Simulation summary

According to isotropic Eliashberg theory in r2SCAN, Ca1 N3 Ti2 in P3̄m1 has a superconducting temperature by isotropic Eliashberg theory of 11.6 K.
At the G₀W₀@r2SCAN, with spin-orbit coupling where it matters, at 300 K level, SrMg2P2 in P-3m1 shows a density-of-states mass of the holes by G0W0 of 1.39 mₑ.
According to r²SCAN, the (010) facet of Al2 Au10 Ca1 in Fmmm has a work function of 4.8 eV.
At the r2SCAN+rVV10 level, the (105) surface of AgCuAl2S4 in I-42m shows a surface energy of 0.7 J/m2.
At the r²SCAN level, As2 Rh2 Sr1 in I4/mmm shows a shear modulus of 33 GPa and a Young's modulus of 88 GPa.
According to r2SCAN+rVV10, Cs1 Cu1 S3 Zr1 in Cmcm has a magnetic moment of 0.0 μB/atom.
According to HSE, In1 Sc1 Te3 in Cmc2₁ has a computed band gap of 1.3 eV.
At the r2SCAN+rVV10 level, the (010) facet of Ag2 Hg1 S3 Sn1 Te1 in Cm shows a surface energy of 0.5 J/m2.
According to r²SCAN, CuNi3O6 in Cmmm has a transmittance of daylight through a film 10 nm thick of 27 %, a plasmonic quality −ε1/ε2 at 633 nm of 0.00, a reflectance at 633 nm of 51 %, a contrast of the reflectance between polarisations at 633 nm of 12 points, a mean ε2 of the transitions between bands from 800 to 2500 nm of 15.8 and a mean absorption of a small sphere in water from 700 to 1350 nm of 4.2 μm² per μm³.
According to evGW0 from r2SCAN, As2 Mg1 O6 in P3̄1m has a least direct gap by evGW0 of 6.66 eV.
According to HSE, Ba3AlSb3 in Cmce has a computed band gap of 1.0 eV.
At the r2SCAN+rVV10 level, Se3 Sn1 Tl4 in I4/mcm shows a shear modulus of 18 GPa and a Young's modulus of 48 GPa.
According to r2SCAN+rVV10, Cd1 Cs1 Li1 Te2 in I4̄m2 has a lattice thermal conductivity along a at 300 K by the Boltzmann equation in r2SCAN of 1.49 W/(m K), a lattice thermal conductivity along b at 300 K by the Boltzmann equation in r2SCAN of 1.49 W/(m K), a lattice thermal conductivity along c at 300 K by the Boltzmann equation in r2SCAN of 0.94 W/(m K), a free path beyond which half of the heat is carried at 300 K by the Boltzmann equation in r2SCAN of 17.5 nm, a mean lattice thermal conductivity with one isotope of each element at 300 K by the Boltzmann equation in r2SCAN of 1.32 W/(m K) and a share of the heat-carrying phonons' scattering that is by four-phonon collisions at 300 K by the Boltzmann equation in r2SCAN of 20.0 %.
According to derived from Eliashberg theory (on r2SCAN's linear response, with PBEsol's spin-orbit correction), As1 La2 Sn1 in Cmcm has a depairing current density without defects of 2.03 MA/cm².
According to r2SCANh, As2 B3 Li3 O9 in P2₁/c has a computed band gap of 5.4 eV.
According to r²SCAN, Ag4 Al2 Zn3 in P1̄ has a shear modulus of 44 GPa and a Young's modulus of 116 GPa.
At the r2SCAN+D4 level, Sb4 Si1 Te7 in P3̄m1 shows a bulk modulus of 30 GPa.
At the r²SCAN level, Ba3LaO4 in R-3m (spin-orbit: if heavy) shows a phonon-limited resistivity at 300 K along the best direction of 48.13 μΩ cm, a ratio of the highest to the lowest resistivity by direction of 1.33, a phonon-limited resistivity at 77 K by Ziman's formula in r2SCAN, with any correction for spin-orbit coupling of 6.74 μΩ cm, a rise of the phonon-limited resistivity with temperature at 300 K in r2SCAN, with any correction for spin-orbit coupling of 0.381 % per K, a Drude lifetime of the electrons at 300 K in r2SCAN, with any correction for spin-orbit coupling of 9.4 fs and a plasma energy in r2SCAN, with any correction for spin-orbit coupling of 3.15 eV.
According to HSE06+D3, CsKTe in P4/nmm has a computed band gap of 3.0 eV.
At the r²SCAN level, the (001) surface of PaSc2Fe in Cmcm (no spin) shows a work function of 3.2 eV.
According to r2SCAN, on the structure from r2SCANh, O4 Pb2 Pt1 in Pbam has an electronic permittivity in r2SCAN of 6.46.
According to r2SCAN+U, CuNbO3F in P-1 has a volume of 12 Å³/atom. In experiments on it, the volume is 12.44 Å³/atom (diffraction).
According to r2SCAN+rVV10, the (001) facet of S2 Ta5 in I4/mmm has a work function of 4.0 eV.
According to r²SCAN, D019 YAl3 in P63/mmc has a phonon-limited resistivity at 300 K along the best direction in r2SCAN, with any correction for spin-orbit coupling of 9.22 μΩ cm.